Computed values

| Crystal | Symmetry | System | Theory | Remark | Result | experiment |
|---|---|---|---|---|---|---|
| Lu3ScGa2Al2O12 | R3 | - | DFT (PBE) | doubtful | mean distance from Lu to its 6 nearest neighbours 2.255 Å | - |
| Hf2Zr2CN3(11-20) slab | P-3m1 | film 7.9 angstroms in thickness | MACE-MPA-0 (machine-learned potential) | - | surface energy 2.45 J/m² | - |
| Se5S4 | P1 | - | MACE-MPA-0+D3(BJ) (machine-learned potential) | doubtful: it relaxed to a cell whose proportions differ from the given one's by over 8% | volume 27.6 Å³ per atom | - |
| TiSnSe4 | P2/m | - | optB88-vdW | - | density of states within about 0.2 eV of the Fermi level 0.333 states/eV per atom | - |
| hcp Ru(10-10) slab | P63/mmc | film 14.1 angstroms in thickness | DFT (PBE) | - | density of states within about 0.2 eV of the Fermi level 1.282 states/eV per atom | - |
| SnGe6Si3 | Cm | substitutional As impurity at the Si site (AsSi) (site 1 of 3), 1-in-9 replacement | DFT (PBEsol) | - | substitution energy 0.50 eV | - |
| hexagonal Na3Bi | P63/mmc | (0001) surface, 14.4 Å film | HSEsol | - | theoretical smallest direct gap 0.453 eV | Na3Bi (monolayer (single triple layer), (001) oriented, P63/mmc): band gap 0.44 eV (monolayer, film, 5 K, scanning tunnelling spectroscopy) |
| SnSiO4 | P-421m | Ge substituting for Sn, 1 in 4 | WC | doubtful: it includes the strain energy of another functional's geometry | substitution energy -0.19 eV | - |
| LiAgTa2O6 | R3 | neutral Ta vacancy (VTa) (site 2 of 2), relative to the pure elements, supercell of 40 atoms | revPBE | doubtful: it includes the strain energy of another functional's geometry | defect formation energy 13.56 eV | - |
| Si4CGe3 | P1 | B substituting for C, 1 in 4 | DFT-LDA | - | substitution energy -0.85 eV | - |
| Pb3Sn2S4Se | Cm | substitutional Sb impurity at the Sn site (SbSn) (next to 3 S and 3 Se), 1-in-6 replacement | PET-MAD-S 1.6 (machine-learned potential) | - | substitution energy 0.91 eV | - |
| Li3Mg2(001) slab | C2/m | film 8.9 angstroms in thickness | RPBE | - | density of states within about 0.2 eV of the Fermi level 0.499 states/eV per atom | - |